We ran HSE06 on RuTiTe (F-43m, no. 216) and found that its calculated smallest direct gap is 1.96 eV.

When Co20Mn3B6 (Fm-3m, no. 225) is calculated with r2SCAN, the highest magnetic moment on any atom is 3.48 μB, the net magnetization is 1.55 T, the magnitude of the spin polarization at the Fermi level is 36 % and the FM stabilisation energy against the most favourable competing order is 26 meV per magnetic atom. Experiment gives Co20Mn3B6 (alloy, Fm-3m) a saturation moment per atom of 0.6931 μB (6 K, SQUID magnetometry).